With PET-OMAD-S+D3(BJ) (machine-learned potential), we obtain for scrutinyite (PbO₂) (biaxially strained by +2% in the (100) plane) a volume per atom of 13.7 A^3/atom. Experimentally, unstrained PbO2 (Pbcn) has a volume of 13.49 Å³/atom (diffraction).
With PBE, we obtain for Co₃Fe₅ [No. 229] a formation energy from the elements of -0.07 eV atom⁻¹.
Calculations on ScLa₃ [No. 44] (uniaxial strain ε = +1.2% along [010]) with r2SCAN yield a theoretical VBM–CBM gap of 0.00 eV.
With PBE, we obtain for a sheet of Ga₃Se₂S a conduction band minimum below the vacuum level of 3.99 eV.
Calculations on Sn2GeSiO8 [C2] (-0.5% biaxial strain in the (001) plane) with PBEsol yield a strain-induced change in total energy of 0.181 meV atom⁻¹ and a ⟨σ∥⟩ (tension positive) of -0.045 GPa.
Calculations on GaInN₂ [No. 8] (+1.8% shear, axes [100] and [010]) with MACE-MPA-0 (machine-learned potential) yield a strain-induced change in total energy of 0.777 meV atom⁻¹ and a stress in shear of 1.006 GPa.
With PBEsol, we obtain for AlIn₂YO₆ [No. 146] (uniaxial strain ε = -0.8% along [0001]) a volume per atom of 11.9 A^3/atom.
With r2SCAN, we obtain for a sheet of BN a cell parameter a of 2.502 Å, a mean nearest-neighbour (NN) spacing of 1.444 Å and a separation of the outermost nuclei along the surface normal of 0.000 Å.